Computed values

ThNi2Rh3 in P6/mmm was studied in r2SCAN, where its volume equals 15.7 Å³/atom.
LaBiZnO4 in Pca2_1 was studied in r2SCAN+rVV10, where its volume equals 15.1 Å³/atom.
Within r2SCAN, SrLa3Mn3AlSi4B12 in P1 is found to have a volume of 13.7 Å³/atom.
Sr3Co2O5Cl2 in Imm2 was studied in r2SCAN+U+rVV10, where its volume equals 15.0 Å³/atom. In experiments on Sr3Co2O5Cl2 (I4/mmm), the volume is 15.33 Å³/atom (diffraction).
Within r2SCAN, Cu6Sn in P-3 is found to have a volume of 14.6 Å³/atom.
Sc2SnO5 in P-1 (spin-restricted) was studied in r2SCAN, where its volume equals 11.7 Å³/atom.
Within r2SCAN+rVV10, RuSi2O7 in P1 is found to have a volume of 12.8 Å³/atom.
Ba2CaMnSe4 in Pnma was studied in r2SCAN, where its volume equals 29.8 Å³/atom.